First-principles data

| crystal | space group | experiment | functional | remark | V/N [Å³ per atom] |
|---|---|---|---|---|---|
| Ag$_2$CuNiIn$_8$ | P422 | - | SevenNet-l3i5 (machine-learned potential) | - | 21 |
| D022 TaAl$_3$ | - | volume = 15.75 Å³/atom (293 K, diffraction) | PET-OMat-S (machine-learned potential) | - | 16 |
| AlGa$_3$As$_4$ | Cm | - | PBEsol+D3 | - | 23 |
| SrCa$_5$SnGeO$_2$ | Amm2 | - | SevenNet-0 (machine-learned potential) | - | 23 |
| ZrHfO$_4$ | Pmmn | - | r2SCAN | - | 11 |
| YInGa$_2$Al$_2$N$_6$ | P1 | - | rev-vdW-DF2 | - | 13 |
| PtNiAl$_2$ | Pmn2$_1$ | - | PET-OMat-S (machine-learned potential) | - | 14 |
| Zn$_2$SnSiO$_6$ | R3 | - | rigid-ion Morse (force field) | - | 10 |
| rhombohedral MoS$_2$ | - | volume = 17.61 Å³/atom (diffraction) | CHGNet 0.3.0+D3(BJ) (machine-learned potential) | - | 17 |
| Rh$_3$Te$_2$ | Cmcm | volume = 17.70 Å³/atom (diffraction) | PET-OMat-S (machine-learned potential) | - | 18 |
| BaSrIrO$_4$ | I4mm | - | r2SCAN+rVV10 | - | 15 |
| CoNiSi$_4$ | R$\bar{3}$m | - | PBEsol | - | 13 |
| HfZr3Al12 | Amm2 | - | PBE | doubtful: it relaxed to a cell whose proportions differ from the given one's by over 8% | 17 |
| Hf$_4$CN$_3$ | Pm$\bar{3}$m | - | PBE | - | 12 |
| BaMoS$_4$ | I4$_1$/a | - | r2SCAN | - | 29 |
| c-BN | - | volume = 5.91 Å³/atom (diffraction) | PET-OMAD-S (machine-learned potential) | - | 6 |